At the r2SCAN meta-GGA level, HgNa in Pm-3m (at 4 GPa) shows a volume of 22 Å³ per atom. As measured, HgNa (Cmcm) at ambient pressure has a volume of 25.26 Å³/atom (diffraction).

At the HSE06 hybrid DFT level, H8N2ClF in F-43m (at 2.5 GPa) shows a lattice constant a of 7.095 Å, a density of 1.683 g/cm³, a mean distance to the nearest neighbour of 1.200 Å, a shortest distance from F to its first shell of neighbours of 2.038 Å, a longest distance from F to its first shell of neighbours of 2.038 Å and a change in volume of -7.056 %.

At the DFT (PBEsol) level, Sn2TiO6 in P-31m (P-31m ordering, 33% unlike pairs) shows a volume of 11 Å³ per atom.

According to r2SCAN meta-GGA, V2MgO5 in Cmcm (at 3 GPa) has a longest distance from Mg to its first shell of neighbours of 2.242 Å and a change in volume of -2.562 %.